formula  space group  case  method  remark  result  experimental value
layered LiNbO<sub>2</sub>  -  -3.6% uniaxial strain parallel to [11-20]  hybrid DFT (HSE06)  -  mean transverse strain ε<sub>trans</sub> 0.750 %  -
monoclinic Fe<sub>2</sub>P<sub>2</sub>O<sub>7</sub>  C2/m  +0.5% uniaxial strain parallel to [010]  DFT (PBEsol)  -  average volume per atom 10.9 Å3/atom  unstrained Fe2P2O7 (P21/c): volume 10.37 Å³/atom (296 K, diffraction)
CoPt7  Fm-3m  -2% biaxial strain in the (001) plane  hybrid DFT (HSE06)  doubtful  average volume per atom 14.7 Å3/atom  -
trigonal ordered Sn<sub>0.5</sub>Ge<sub>0.125</sub>Si<sub>0.375</sub>  P3m1  -  vdW-DF3-opt2  -  mean density of states in a window of roughly ±0.2 eV centred on E<sub>F</sub> 0.265 states/eV per atom  -
rhombohedral AuAg<sub>6</sub>  R-3m  at 7.5 GPa  GFN1-xTB (tight binding)  -  average volume per atom 18.1 Å3/atom  -
C38H52N2Te2  P-1  -  HSE06+D3  -  mass per unit volume 1.547 g/cm^3; ⟨d<sub>NN</sub>⟩ 1.142 angstrom; a-axis lattice constant 5.867 angstrom; unit-cell edge length b 11.71 angstrom; lattice constant c 12.72 angstrom; average of the 2 shortest interatomic distances from the Te site 2.067 angstrom  -
trigonal CaZrN<sub>2</sub>O<sub>8</sub>  P-3  -  DFT (PBEsol)  -  elastic stiffness c33 112.2 GPa; elastic stiffness c44 36.46 GPa; longitudinal acoustic velocity (polycrystalline average) 5.163 km s⁻¹  -
triclinic ordered Ge<sub>2</sub>Si<sub>2</sub>H<sub>3</sub>Cl<sub>5</sub>  P-1  -  rVV10  -  formation energy from the elements -0.65 eV/atom  -